Calculated properties

Formula  Space group  Case  Theory  Remark  Result  experimental value
intermetallic TaAgZn2  P4mm  fixed TaCuZn2 cell  DFT (LDA)  -  theoretical band gap 0.00 eV  -
Mg8Te7O  P3m1  -  DFT-r2SCAN  -  maximum zone-centre vibrational frequency of the computational cell 425.6 cm-1; ΔE_mix vs. P63mc MgTe and P63mc MgO 107.6 meV per atom  -
InAl5AsSb5  P3m1  (11-20) in-plane biaxial strain of +1.5%  DFT-HSE06  -  out-of-plane strain normal to (11-20) -0.849 %  -
TiSi2C3  P3m1  -  DFT (LDA)  -  theoretical band gap 0.89 eV  -
L21 FeCo2In  -  -  PET-OMat-S (machine-learned potential)  -  cell volume per atom 13.3 Å³/atom  volume 11.67 Å³/atom (diffraction)
Al2BP3  P3m1  under uniaxial strain of +3% in the [0001] direction, other dimensions fixed  DFT-r2SCAN  -  theoretical lowest direct band-gap energy E_dir 1.578 eV  -
Ba2AsI  R3m  -  DFT-r2SCAN  doubtful  hole effective mass (harmonic mean over directions) 2.006 m_e  -
NiSi2  Fm-3m  -1% biaxial strain in the (001) plane  GFN1-xTB (tight binding)  -  lowest zone-center optical phonon frequency (negative if imaginary) 150.3 cm-1  -
SrGa2Al4  Cmmm  -  DFT-HSE06  -  mean density of states in a window of roughly ±0.2 eV centred on E_F 0.405 states/eV per atom  -
ZnScGaSe2STe  P1  -  DFT-PBEsol  -  ε_s 11.4  -
intermetallic VRh  Pm-3m  fixed VCo cell  DFT-PBEsol  -  average distance from each atom to its closest neighbor 2.474 Å; ⟨d⟩ from the Rh site to its 8 NNs 2.474 Å  -
intermetallic BaCaAgAu2  I-4m2  -  DFT-PBEsol  -  cell volume per atom 25.8 Å³/atom  -
intermetallic Ca3MgCu2  P4/mmm  (100) in-plane biaxial strain of -1%  r2SCAN+D3(BJ)  -  mean density of states in a window of roughly ±0.2 eV centred on E_F 0.775 states/eV per atom; E_strain 0.927 meV per atom; average in-plane stress (σ_xx + σ_yy)/2 (tensile > 0) -0.611 GPa  -
intermetallic TiMnRhSn  F-43m  -  MACE-MPA-0 (machine-learned potential)  -  formation energy per atom -0.43 eV atom⁻¹  -
scandium indium gallium nitride (Sc3In3GaN7)  R3m  -  DFT-r2SCAN  -  mass per unit volume 6.598 g/cm^3; average distance from each atom to its closest neighbor 2.245 Å; a 3.215 Å; unit cell dimension c 54.59 Å; ⟨d⟩ from the Ga site to its 6 NNs 2.191 Å  -
magnesium zinc selenide (MgZn2Se3)  Imm2  -  DFT-PBEsol  -  average electron effective mass 0.12 m_e  -